First-principles data

beta-FeB (space group Pnma) by PBE0 => volume 9 Å^3/atom; vs lab value: volume = 8.23 Å³/atom (300 K, diffraction)